| Crystal | Space group | Case | Theory | Average volume per atom [A^3/atom] | experimental value |
|---|---|---|---|---|---|
| Hf<sub>3</sub>Cu<sub>4</sub>Ge<sub>2</sub> | P-62m, #189 | - | PET-OMAD-S (machine-learned potential) | 15.2 | - |
| Bi<sub>2</sub>AlGaO<sub>6</sub> | R-3, #148 | at 15 GPa | PET-OMAD-S (machine-learned potential) | 10.4 | - |
| Cd<sub>3</sub>SeTe<sub>2</sub> | P-3m1, #164 | at 1 GPa | DFT-PBE | 26.3 | - |
| Ga<sub>5</sub>Al<sub>3</sub>As<sub>8</sub> | P3m1, #156 | P3m1 order with 25% unlike pairs | GFN1-xTB (tight binding) | 23.1 | - |
| tetragonal SrTiO<sub>3</sub> | I4/mcm, #140 | +0.75% biaxial strain in the (001) plane | DFT-PBEsol | 11.9 | unstrained SrTiO3 (I4/mcm): volume = 11.84 Å³/atom (diffraction) |
| Ta2Mo4CN5 | P3m1 | +1% biaxial strain in the (0001) plane | DFT-PBE | 10.6 | - |
| TaNb<sub>3</sub>Co<sub>8</sub> | P-4m2, #115 | - | DFT (LDA) | 11.9 | - |
| Ga<sub>2</sub>AlP<sub>3</sub> | Imm2, #44 | - | DFT-PBE | 20.9 | - |
| ilmenite CdTiO<sub>3</sub> | R-3, #148 | - | DFT-PBEsol | 11.8 | volume = 11.85 Å³/atom (diffraction) |
| Mo<sub>12</sub>Pt<sub>2</sub>AgAl | P2/m, #10 | -3% biaxial strain in the (010) plane | MACE-MPA-0 (machine-learned potential) | 15.2 | - |
| AgZn<sub>2</sub>GaS<sub>4</sub> | Pmn2<sub>1</sub>, #31 | - | DFT-PBEsol | 20.1 | - |
| orthorhombic SiSe2 | Ibam | +0.5% biaxial strain in the (100) plane | rev-vdW-DF2 | 27.8 | unstrained SiSe2 (Ibam): volume = 28.28 Å³/atom (diffraction) |